DFT results

Task: estimate the DFT-PBEsol result for CaZnO2 (space group P-4m2) (-0.75% biaxial strain in the (001) plane).
Answer: calculated band gap 1.37 eV

Task: estimate the DFT-PBE result for yttrium niobate (space group P2₁/c) (biaxially strained by +2.4% in the (001) plane).
Answer: calculated band gap 2.17 eV
Experiment gives unstrained YNbO4 (monoclinic fergusonite, C2/c) a band gap of 4.56 eV (powder, 300 K, diffuse reflectance).

Task: estimate the HSE06@PBE result for Ba2BiTaO6 (space group C2/m).
Answer: calculated band gap 3.72 eV
Experimentally, Ba2BiTaO6 (R-3) has a band gap of 3.2 eV (film, 40 nm, optical absorption).

Task: estimate the PBE0@PBE result for hexagonal yttrium oxide (space group P-3m1).
Answer: calculated band gap 6.72 eV
When Y2O3 (Ia-3) is measured, the band gap is 5.6 eV (approximate).

Q: What does AM05 give for ferroelectric LiNbO3 (space group R3c)?
A: The calculated band gap is 3.50 eV.
Measurements on it find an optical gap of 3.78 eV (ferroelectric, direct, optical absorption).

Q: What does PBE+D3(BJ) give for gray selenium (Se) (at 2 gigapascals)?
A: The calculated band gap is 0.23 eV.
When Se (trigonal, P3121) at ambient pressure is measured, the band gap is 1.87 eV.

Q: What does DFT-PBEsol give for lanthanum tantalate (space group P2/c) (uniaxial strain ε = -1% along [001])?
A: The calculated band gap is 3.90 eV.

Q: What does DFT (r2SCAN) give for AlIn₂N₄Y (space group Pm)?
A: The calculated band gap is 1.09 eV.

Task: estimate the HSE06@PBE result for ordered CdCl₁.₅Br₀.₅ (space group P3m1).
Answer: calculated band gap 4.00 eV

Q: What does HSE06@PBE give for AlHf₂KOS₅ (space group Amm2)?
A: The calculated band gap is 2.07 eV.

Task: estimate the hybrid DFT (HSE06) result for Pb2HfTiO6 (space group Pmm2).
Answer: calculated band gap 3.62 eV

Task: estimate the GW (G0W0@PBE) result for polar orthorhombic zirconia (biaxially strained by -2% in the (001) plane).
Answer: calculated band gap 5.37 eV
Experimentally, unstrained ZrO2 (phase not stated) has a band gap of 5.8 eV.

Q: What does RPBE give for ordered Ge₀.₂₅Si₀.₇₅O₂ (space group C2)?
A: The calculated band gap is 4.85 eV.

Q: What does hybrid DFT (HSE06) give for AlBN₂ (space group P-3m1)?
A: The calculated band gap is 3.41 eV.

Task: estimate the GW (G0W0@PBE) result for KF (space group Fm-3m) (at 7.5 GPa).
Answer: calculated band gap 10.68 eV
When KF (NaCl structure, Fm-3m) at ambient pressure is measured, the band gap is 11.0 eV (approximate value).

Task: estimate the PBE0@PBE result for Pb₄SeTe₅Zn₂ (space group Pm) (uniaxial strain ε = -1% along [100]).
Answer: calculated band gap 1.61 eV